First-principles data

DFT (PBE) gives NaCl-type LaS a density of states within about 0.2 eV of the Fermi level of 0.553 states/eV per atom, a mean Fermi velocity of 7.132 10⁵ m/s, a Drude plasma energy (mean over directions) of 5.844 eV, a resistivity times mean free path, ρλ (mean over directions) of 10.97 10⁻¹⁶ Ω m², a shear modulus (Hill average) of 37.07 GPa and a Young's modulus (Hill average) of 96.77 GPa. Experimentally, TaC (Fm-3m) has a plasma energy of 7.9 eV (fit to optical phase data). DFT (PBEsol) gives rock-salt TaC [Fm$\bar{3}$m, cubic] a density of states within about 0.2 eV of the Fermi level of 0.308 states/eV per atom, a mean Fermi velocity of 9.815 10⁵ m/s, a Drude plasma energy (mean over directions) of 8.286 eV and a resistivity times mean free path, ρλ (mean over directions) of 6.963 10⁻¹⁶ Ω m². DFT-LDA predicts that fluorite-type NiSi$_{2}$ (P = 4 GPa) has a density of states within about 0.2 eV of the Fermi level of 0.287 states/eV per atom and a mean Fermi velocity of 6.547 10⁵ m/s. vdW-DF-cx predicts that γ-VH2 [Fm-3m] (-1.5% biaxial strain in the (001) plane) has a density of states within about 0.2 eV of the Fermi level of 0.458 states/eV per atom, a mean Fermi velocity of 3.520 10⁵ m/s, a Drude plasma energy (mean over directions) of 5.168 eV, a Drude plasma energy (in the basal plane) of 5.063 eV, a Drude plasma energy (along c) of 5.371 eV and a resistivity times mean free path, ρλ (mean over directions) of 7.032 10⁻¹⁶ Ω m². DFT (PBEsol) gives LaNi$_{2}$B$_{2}$C [I4/mmm, tetragonal] a density of states within about 0.2 eV of the Fermi level of 0.369 states/eV per atom. DFT (PBEsol) gives VPd$_{2}$ [Immm, orthorhombic] a density of states within about 0.2 eV of the Fermi level of 0.827 states/eV per atom, a mean Fermi velocity of 4.016 10⁵ m/s, a shear modulus (Hill average) of 91.84 GPa, a Young's modulus (Hill average) of 242.2 GPa, a Poisson's ratio (Hill average) of 0.319 and a longitudinal speed of sound in a polycrystal of 5.721 km/s. vdW-DF2 gives rock-salt ZrN [Fm-3m] (+0.5% uniaxial strain along [110]) a density of states within about 0.2 eV of the Fermi level of 0.374 states/eV per atom, a mean Fermi velocity of 9.304 10⁵ m/s, an energy relative to the unstrained cell of 0.272 meV/atom and a uniaxial stress, positive in tension of 1.317 GPa. DFT (r2SCAN) gives TiS$_{2}$ [I4$_{1}$/amd, tetragonal] (remark: doubtful) a density of states within about 0.2 eV of the Fermi level of 0.081 states/eV per atom. revPBE predicts that MoCoAgCu [I$\bar{4}$m2, tetragonal] (with the lattice vectors of MoCoNiCu) has a density of states within about 0.2 eV of the Fermi level of 0.839 states/eV per atom, a mean Fermi velocity of 2.406 10⁵ m/s and a largest spin moment on one atom of 0.001 μB. DFT (r2SCAN) predicts that Ta$_{2}$NbN$_{3}$ [P$\bar{6}$2m, hexagonal] has a density of states within about 0.2 eV of the Fermi level of 0.108 states/eV per atom, a Drude plasma energy (mean over directions) of 3.175 eV, a Drude plasma energy (in the basal plane) of 3.203 eV, a Drude plasma energy (along c) of 3.117 eV, a resistivity times mean free path, ρλ (mean over directions) of 35.33 10⁻¹⁶ Ω m² and a resistivity times mean free path, ρλ (in the basal plane) of 34.45 10⁻¹⁶ Ω m². DFT (r2SCAN) gives RhAgCu$_{2}$ [P3m1, trigonal] a density of states within about 0.2 eV of the Fermi level of 0.700 states/eV per atom, a mean Fermi velocity of 4.552 10⁵ m/s, a Drude plasma energy (mean over directions) of 6.754 eV, a Drude plasma energy (in the basal plane) of 7.242 eV, a Drude plasma energy (along c) of 5.652 eV and a resistivity times mean free path, ρλ (mean over directions) of 7.821 10⁻¹⁶ Ω m². WC predicts that rutile-type RuO$_{2}$ has a density of states within about 0.2 eV of the Fermi level of 0.563 states/eV per atom. DFT (PBEsol) predicts that IrCuAl$_{2}$ [P4/mmm, tetragonal] has a density of states within about 0.2 eV of the Fermi level of 0.369 states/eV per atom, a mean Fermi velocity of 6.892 10⁵ m/s, a shear modulus (Hill average) of 45.50 GPa, a Young's modulus (Hill average) of 126.3 GPa, an elastic constant C11 of 307.4 GPa and an elastic constant C12 of 82.44 GPa. DFT (r2SCAN) gives Y$_{2}$C [R$\bar{3}$m, rhombohedral] (ε$_{biax}$ = -3% in the (0001) plane, all other strains zero) a density of states within about 0.2 eV of the Fermi level of 0.741 states/eV per atom, a mean Fermi velocity of 2.619 10⁵ m/s, a Drude plasma energy (mean over directions) of 2.714 eV, a Drude plasma energy (in the basal plane) of 3.056 eV, a Drude plasma energy (along c) of 1.848 eV and a resistivity times mean free path, ρλ (mean over directions) of 18.88 10⁻¹⁶ Ω m². DFT (PBEsol) gives NiAg [I4$_{1}$/amd, tetragonal] a density of states within about 0.2 eV of the Fermi level of 1.216 states/eV per atom, a mean Fermi velocity of 2.180 10⁵ m/s, a spin polarisation near the Fermi level of -56.16 % and a largest spin moment on one atom of 0.265 μB. DFT (r2SCAN) gives rock-salt LaSe [Fm-3m] a density of states within about 0.2 eV of the Fermi level of 0.608 states/eV per atom, a mean Fermi velocity of 6.814 10⁵ m/s, a shear modulus (Hill average) of 34.21 GPa, a Young's modulus (Hill average) of 88.78 GPa, an elastic constant C11 of 178.3 GPa and an elastic constant C12 of 20.44 GPa. PW91 gives ZrVGe$_{2}$ [P4/mmm, tetragonal] a density of states within about 0.2 eV of the Fermi level of 0.814 states/eV per atom, a mean Fermi velocity of 2.375 10⁵ m/s, a spin polarisation near the Fermi level of 43.95 % and a largest spin moment on one atom of 0.693 μB. In the lab, Li (Im-3m) shows a plasma energy of 6.4 eV (by fitting optical data). PW91 gives Li [Im-3m] a density of states within about 0.2 eV of the Fermi level of 0.479 states/eV per atom, a mean Fermi velocity of 8.400 10⁵ m/s, a Drude plasma energy (mean over directions) of 6.719 eV and a resistivity times mean free path, ρλ (mean over directions) of 9.443 10⁻¹⁶ Ω m². DFT (PBE) gives hcp Zn (ε$_{biax}$ = +2.4% in the (0001) plane, all other strains zero) (remark: doubtful: the average over energy may be far from the value at the Fermi level itself, and can even change the other way) a density of states within about 0.2 eV of the Fermi level of 0.208 states/eV per atom. DFT (PBEsol) gives D022 TiAl$_{3}$ (under uniaxial strain of +1.6% in the [001] direction) a density of states within about 0.2 eV of the Fermi level of 0.410 states/eV per atom, a mean Fermi velocity of 4.846 10⁵ m/s, a Drude plasma energy (mean over directions) of 4.293 eV, a Drude plasma energy (in the basal plane) of 4.443 eV, a Drude plasma energy (along c) of 3.974 eV and a resistivity times mean free path, ρλ (mean over directions) of 14.56 10⁻¹⁶ Ω m². Experimentally, MgCNi3 (Pm-3m) at ambient pressure has a plasma energy of 2.11 eV (polycrystal, 300 K, Drude-Lorentz fit to infrared conductivity). DFT (r2SCAN) predicts that MgCNi$_{3}$ [Pm$\bar{3}$m, cubic] (P = 6 GPa) has a density of states within about 0.2 eV of the Fermi level of 0.826 states/eV per atom, a Drude plasma energy (mean over directions) of 3.534 eV and a resistivity times mean free path, ρλ (mean over directions) of 10.82 10⁻¹⁶ Ω m². DFT (r2SCAN) predicts that hcp Mg [P6$_{3}$/mmc, hexagonal] ((0001) plane strained biaxially by -1.5%) has a density of states within about 0.2 eV of the Fermi level of 0.381 states/eV per atom, a mean Fermi velocity of 9.363 10⁵ m/s, a Drude plasma energy (mean over directions) of 7.350 eV, a Drude plasma energy (in the basal plane) of 6.970 eV, a Drude plasma energy (along c) of 8.056 eV and a resistivity times mean free path, ρλ (mean over directions) of 10.64 10⁻¹⁶ Ω m². DFT-LDA predicts that CoAl$_{3}$ [P4/mmm, tetragonal] has a density of states within about 0.2 eV of the Fermi level of 0.428 states/eV per atom, a mean Fermi velocity of 5.860 10⁵ m/s, a shear modulus (Hill average) of 27.08 GPa, a Young's modulus (Hill average) of 75.28 GPa, an elastic constant C11 of 233.0 GPa and an elastic constant C12 of 73.69 GPa. DFT (PBEsol) predicts that YPb$_{3}$ [Pm$\bar{3}$m, cubic] (remark: doubtful) has a density of states within about 0.2 eV of the Fermi level of 0.538 states/eV per atom and a mean Fermi velocity of 6.070 10⁵ m/s.